Computed values

When SbVTe4 (P63/mmc) is calculated with optB86b-vdW, the calculated Eg is 0.00 eV. When Co1 Nb1 Ru1 (#74) is calculated with DFT-r2SCAN, the calculated Eg is 0.00 eV. We ran GW (G0W0 from PBE) on B3 aluminium phosphide and found that its calculated Eg is 2.31 eV. Experiment gives it a band gap of 2.45 eV (300 K, indirect). When Al1 Nb1 O8 Si2 (#119) is calculated with DFT-PBEsol, the calculated Eg is 3.11 eV. When GaAlAsSb (R3m) is calculated with DFT-PBEsol, the calculated Eg is 0.38 eV. We ran DFT-r2SCAN on Li3VO4 (Pmn21) (-1.6% uniaxial strain along [010]) and found that its calculated Eg is 4.33 eV. Measurements on unstrained Li3VO4 (Pmn21) find an optical gap of 3.87 eV (single crystal, UV-visible transmission edge). When Cl1 K10 N3 (#187) is calculated with DFT-r2SCAN, the calculated Eg is 0.00 eV. We ran DFT-PBEsol on Cd1 Mg3 O6 Zn2 (#6) and found that its calculated Eg is 1.17 eV. We ran DFT-r2SCAN on MnRu3 (P4/mmm) (on the lattice of MnNi3) and found that its calculated Eg is 0.00 eV. We ran DFT-PBEsol on Se5 V2 (#59) and found that its calculated Eg is 0.00 eV. When TiSn2S6 (P-3m1) is calculated with PBE+D3(BJ), the calculated Eg is 0.40 eV. We ran DFT-PBE on Al4 Co6 Hf1 Ta1 (#25) and found that its calculated Eg is 0.00 eV. We ran HSE06@PBE on Ba2 O6 Sn1 Zr1 (#225) (applied [001]–[110] shear of +2.4%) and found that its calculated Eg is 5.98 eV. As measured, unstrained BaZr0.5Sn0.5O3 (alloy, Pm-3m) has a band gap of 4.2 eV (UV-vis diffuse reflectance at room temperature). We ran rev-vdW-DF2 on Se6 Ti1 Zr2 (#164) and found that its calculated Eg is 0.00 eV. We ran WC on iron (Fe) (#139) and found that its calculated Eg is 0.00 eV. Measurements on Fe (Im-3m) find a band gap of 0 eV (a metal, no gap). When zinc-blende ZnS (#216) ((111)-plane biaxial strain: -1%) is calculated with PBE0@PBE, the calculated Eg is 4.10 eV. Experimentally, unstrained ZnS (sphalerite, F-43m) has a band gap of 3.6 eV (at Γ). When CaMgGe (F-43m) (-3% biaxial strain in the (111) plane) is calculated with GW (G0W0 from PBE), the calculated Eg is 1.00 eV. When Cd4Hg2STe5 (P3m1) (+1% uniaxial strain along [0001]) is calculated with RPBE, the calculated Eg is 0.00 eV. We ran r²SCAN0 on As3 Ga1 In2 (#119) and found that its calculated Eg is 1.04 eV. We ran PBEsol+D3(BJ) on Ge1 O6 Si2 (#21) (under an applied pressure of 2.5 GPa) and found that its calculated Eg is 4.68 eV. We ran DFT-PBEsol on ordered Cd₀.₈₇₅Zn₀.₁₂₅S (#156) ((112̄0)-plane biaxial strain: +1.6%) and found that its calculated Eg is 0.97 eV. We ran DFT (LDA) on C1 Ge1 Si10 (#8) (applied [010]–[001] shear of +3.38%) (remark: doubtful: the gap is so narrow that the bands may be crossed or inverted) and found that its calculated Eg is 0.07 eV. When Ca2 Cl2 O1 (#65) is calculated with DFT-r2SCAN, the calculated Eg is 4.10 eV. When tantalum(V) oxide (Ta₂O₅) (#65) is calculated with DFT-PBE, the calculated Eg is 2.15 eV. When Ta2O5 (phase not stated) is measured, the band gap is 4.0 eV (approximate).